DFT results

Q: What does a learned potential, harmonic, on a structure that the potential relaxed and DFT didn't give for rocksalt scandium monosulfide?
A: The frequency of the softest zone-centre optic mode with a machine-learning interatomic potential (negative when imaginary) is 339 1/cm, the highest Γ-point phonon frequency without LO-TO splitting (machine-learning potential) is 339 1/cm, the lowest cell-doubling zone-boundary phonon frequency (MLIP, imaginary modes shown as negative) is 91 1/cm, the MLIP minimum phonon frequency ω_min (negative if imaginary, otherwise 0) is 0 1/cm, the phonon ω_max (MLIP) is 350 1/cm and the average phonon frequency from a machine-learning interatomic potential is 231 1/cm.

In experiments on B4C (alloy, R-3m), the highest zone-centre phonon is 1590 cm⁻¹ (infrared spectroscopy).
Q: What does a learned potential, harmonic, on a structure that the potential relaxed and DFT didn't give for boron carbide (B₄C) (Cm, monoclinic)?
A: The frequency of the softest zone-centre optic mode with a machine-learning interatomic potential (negative when imaginary) is 402 1/cm, the highest Γ-point phonon frequency without LO-TO splitting (machine-learning potential) is 1610 1/cm, the lowest cell-doubling zone-boundary phonon frequency (MLIP, imaginary modes shown as negative) is 257 1/cm, the MLIP minimum phonon frequency ω_min (negative if imaginary, otherwise 0) is 0 1/cm, the phonon ω_max (MLIP) is 1637 1/cm and the average phonon frequency from a machine-learning interatomic potential is 758 1/cm.

Task: estimate the a learned potential, harmonic, on a structure that the potential relaxed and DFT didn't result for Ba3Ti3O8 (P4/mmm).
Answer: frequency of the softest zone-centre optic mode with a machine-learning interatomic potential (negative when imaginary) 85 1/cm, highest Γ-point phonon frequency without LO-TO splitting (machine-learning potential) 585 1/cm, lowest cell-doubling zone-boundary phonon frequency (MLIP, imaginary modes shown as negative) 48 1/cm, MLIP minimum phonon frequency ω_min (negative if imaginary, otherwise 0) 0 1/cm, phonon ω_max (MLIP) 683 1/cm and average phonon frequency from a machine-learning interatomic potential 301 1/cm

Task: estimate the a learned potential, harmonic, on a structure that the potential relaxed and DFT didn't result for CoBe3 (I4/mmm).
Answer: frequency of the softest zone-centre optic mode with a machine-learning interatomic potential (negative when imaginary) 244 1/cm, highest Γ-point phonon frequency without LO-TO splitting (machine-learning potential) 638 1/cm, lowest cell-doubling zone-boundary phonon frequency (MLIP, imaginary modes shown as negative) -27 1/cm, MLIP minimum phonon frequency ω_min (negative if imaginary, otherwise 0) -99 1/cm and phonon ω_max (MLIP) 685 1/cm

Task: estimate the a learned potential, harmonic, on a structure that the potential relaxed and DFT didn't result for BaCa₂P₂ (P-3m1, trigonal).
Answer: frequency of the softest zone-centre optic mode with a machine-learning interatomic potential (negative when imaginary) 91 1/cm, highest Γ-point phonon frequency without LO-TO splitting (machine-learning potential) 259 1/cm, lowest cell-doubling zone-boundary phonon frequency (MLIP, imaginary modes shown as negative) 55 1/cm, MLIP minimum phonon frequency ω_min (negative if imaginary, otherwise 0) 0 1/cm, phonon ω_max (MLIP) 321 1/cm and average phonon frequency from a machine-learning interatomic potential 173 1/cm